How well do first-principles methods describe CaMn2Sb2 (P-3m1)?

Lattice constant c
- calculated, PBE: 7.464 Å
- calculated, PBEsol: 7.368 Å
- expt.: 7.493 Å (single crystal, single-crystal XRD)
- expt.: 7.456 Å (single crystal, 120 K, single-crystal XRD)

Bulk modulus
- calculated, r2SCAN+rVV10: 48 GPa
- expt.: 42 GPa (single crystal, single-crystal XRD in a diamond anvil cell below 5.4 GPa)

Lattice constant a
- calculated, PBE: 4.457 Å
- calculated, PBEsol: 4.355 Å
- expt.: 4.52 Å (single crystal, 120 K, single-crystal XRD)
- expt.: 4.536 Å (single crystal, single-crystal XRD)